Calculated properties

1. titanium dioxide in C2/m, No. 12: vdW-DF-C09 average volume per atom 11.6 A^3/atom; vs measured: TiO2 (P42/mnm): volume 10.41 Å³/atom (diffraction)
2. CaO3 in Aea2, No. 41, +0.5% biaxial strain in the (001) plane: AK13 calculated electronic band gap 3.71 eV
3. La2CaSiO6 in R-3, No. 148: SCAN0 calculated minimum direct band gap 7.514 eV
4. fluorite-type lutetium dihydride in Fm-3m, No. 225, +4.5% shear strain between [001] and [110]: vdW-DF2 D(E) averaged from about 0.2 eV below to about 0.2 eV above E_F 0.214 states/eV per atom, Fermi velocity averaged over the Fermi surface 6.657 10⁵ m/s, Drude ħω_p (rms average over x, y and z) 4.819 eV, direction-averaged ρλ 14.50 10⁻¹⁶ Ω m², strain energy E_s 4.838 meV/atom, tangential stress 3.128 GPa